{"formula": "trigonal BaMgAg₂Nb₂O₈", "sg": "P3̄, no. 147", "xc": "MACE-MPA-0 (machine-learned potential)", "lowest optical phonon at the zone centre (negative if imaginary) [cm⁻¹]": -44.34}
{"formula": "orthorhombic V₂CrRh₅", "sg": "Amm2, no. 38", "case": "Amm2 order with 100% unlike pairs", "xc": "OFR2", "remark": "not the ground state", "net moment [μB/atom]": 0.3}
{"formula": "hexagonal RbKNaP", "sg": "P6₃mc, no. 186", "xc": "SevenNet-l3i5 (machine-learned potential)", "bulk modulus [GPa]": 17}
{"formula": "monoclinic K₂I₃Br", "sg": "C2/m, no. 12", "xc": "DD-RSH-CAM", "calculated band gap [eV]": 4.2}
{"formula": "orthorhombic LaY₂ScP₄", "sg": "Imma, no. 74", "case": "-0.75% biaxial strain in the (001) plane", "xc": "PET-OMAD-S (machine-learned potential)", "volume [Å³/atom]": 22}
{"formula": "GdNi2P2", "sg": "I4/mmm", "xc": "PBEsol+SOC", "density of states within about 0.2 eV of the Fermi level [states/eV per atom]": 0.342, "largest spin moment on one atom [μB]": 6.704, "largest orbital moment on one atom, in size [μB]": 0.057}
{"formula": "thiourea (CH₄N₂S)", "sg": "Pnma, no. 62", "case": "at 4 GPa", "xc": "DD-r2SCANH", "calculated band gap [eV]": 5.4}
{"formula": "tetragonal CeIrAl₄Ge₂", "sg": "P4/mmm, no. 123", "xc": "PET-OMat-S (machine-learned potential)", "shear modulus (Hill average) [GPa]": 48.14, "Young's modulus (Hill average) [GPa]": 123.0, "elastic constant C11 [GPa]": 164.1, "elastic constant C12 [GPa]": 49.57, "elastic constant C13 [GPa]": 67.52, "elastic constant C33 [GPa]": 133.0}
{"formula": "tetragonal Rh₄Zn₃As", "sg": "I4/mmm, no. 139", "case": "on the lattice of Rh4Zn3Sb", "xc": "HSE", "calculated band gap [eV]": 0.0}
{"formula": "rhombohedral CB₄Cl₆O", "sg": "R3m, no. 160", "case": "at 1 GPa", "xc": "optB88-vdW", "remark": "doubtful", "hole mass (harmonic mean over directions) [m_e]": 6.219}
{"formula": "rhombohedral Cr₂Hf₂C₃", "sg": "R3m, no. 160", "case": "+2% biaxial strain in the (10-10) plane, other dimensions held", "xc": "TASK", "remark": "doubtful: the average over energy may be far from the value at the Fermi level itself, and can even change the other way", "density of states within about 0.2 eV of the Fermi level [states/eV per atom]": 0.227}
{"formula": "monoclinic SnF₄", "sg": "C2/c, no. 15", "case": "at 2 GPa", "xc": "HSE06+D3", "longest distance from Sn to its first shell of neighbours [Å]": 2.103, "change in volume [%]": -4.691}
{"formula": "tetragonal Ti₅Al₁₁", "sg": "P4mm, no. 99", "case": "+2.4% uniaxial strain along [110]", "xc": "BEEF-vdW", "density of states within about 0.4 eV of the Fermi level [states/eV per atom]": 0.497, "energy relative to the unstrained cell [meV/atom]": 5.261, "uniaxial stress, positive in tension [GPa]": 4.532}
{"formula": "rhombohedral Na₂MnTeO₆", "sg": "R3, no. 146", "case": "spins ferromagnetic", "xc": "GGA-PBEsol", "net moment [μB/atom]": 0.3}
{"formula": "trigonal PdNi₆Si₄", "sg": "P3m1, no. 156", "case": "on the lattice of PdNi6Ge4", "xc": "PBEsol+DMFT", "calculated band gap [eV]": 0.0}
{"formula": "trigonal Al₆AsN₅", "sg": "P31m, no. 157", "xc": "GGA-PBEsol", "calculated band gap [eV]": 2.7}
{"formula": "V4N3", "sg": "I4/mmm", "xc": "PBEsol+DMFT", "largest lasting moment of a d shell in the paramagnet [μB]": 0.323, "largest instantaneous moment of a d shell [μB]": 1.802, "mass enhancement of the quasiparticles": 1.415}
{"formula": "orthorhombic ZnHg₄S₂Se₃", "sg": "Imm2, no. 44", "xc": "r²SCAN", "density [g/cm³]": 7.247, "mean distance to the nearest neighbour [Å]": 2.564, "lattice constant a [Å]": 4.215, "lattice constant b [Å]": 4.217, "lattice constant c [Å]": 30.14, "mean distance from the Zn site to its 4 nearest neighbours [Å]": 2.482}
{"formula": "monoclinic Y₂Mg₃Si₂", "sg": "C2/m, no. 12", "xc": "DFT-LDA", "remark": "doubtful: it includes the strain energy of another functional's geometry", "energy of formation [eV/atom]": -0.5}
{"formula": "monoclinic PtNiCu₃Al₅", "sg": "Cm, no. 8", "xc": "DFT-LDA", "calculated band gap [eV]": 0.0}
{"formula": "tetragonal AgNbWO₆", "sg": "P4̄2₁m, no. 113", "xc": "GGA-PBEsol", "volume [Å³/atom]": 13}
{"formula": "tetragonal Pb₄HgS₃Se₂", "sg": "I4mm, no. 107", "xc": "revTPSS", "density of states within about 0.2 eV of the Fermi level [states/eV per atom]": 0.058}
{"formula": "laitakarite (Bi₄Se₃)", "sg": "R3̄m, no. 166", "case": "+2.4% uniaxial strain along [11-20]", "xc": "GFN1-xTB (tight binding)", "energy relative to the unstrained cell [meV/atom]": 2.428, "uniaxial stress, positive in tension [GPa]": 1.194}
{"formula": "RuCuAl3", "sg": "I4mm", "xc": "r2SCAN-L", "reflectance at 589 nm [%]": 47.05, "refractive index at 589 nm": 3.191, "extinction coefficient at 589 nm": 2.558, "refractive index at 193 nm": 1.412, "extinction coefficient at 193 nm": 2.561}
{"formula": "triclinic ZnGa₂S₂TeSe", "sg": "P1, no. 1", "case": "+0.8% uniaxial strain along [001]", "xc": "GGA-PBEsol", "volume [Å³/atom]": 24}
{"formula": "Cu2Ga4S6IBr", "sg": "P1", "case": "at 6 GPa", "xc": "GGA-PBEsol", "mean electron mass [m_e]": 0.24}
{"formula": "vacancy-ordered double perovskite Cs₂PtI₆", "case": "+1.5% biaxial strain in the (111) plane, other dimensions held", "xc": "GGA-PBEsol", "remark": "doubtful", "hole mass (harmonic mean over directions) [m_e]": 0.812}
{"formula": "O1-NiO2", "sg": "P-3m1", "xc": "LAK", "mean electron mass [m_e]": 0.88}
{"formula": "orthorhombic Hf₂SnSiO₈", "sg": "Imm2, no. 44", "xc": "SevenNet-0+D3(BJ) (machine-learned potential)", "energy of formation [eV/atom]": -2.8}
{"formula": "InSb", "sg": "Pmna", "case": "+3% uniaxial strain along [001]", "xc": "HSE", "density of states within about 0.4 eV of the Fermi level [states/eV per atom]": 0.472, "uniaxial stress, positive in tension [GPa]": 2.262}
{"formula": "BaZrO3", "sg": "I4/mcm", "experiment": "BaZrO3 (Pm-3m): volume 14.73 Å³/atom (diffraction)", "xc": "r²SCAN", "volume [Å³/atom]": 15}
{"formula": "Pt4Cu3Al", "sg": "I4/mmm", "case": "+1% biaxial strain in the (001) plane", "xc": "MACE-MPA-0 (machine-learned potential)", "volume [Å³/atom]": 14}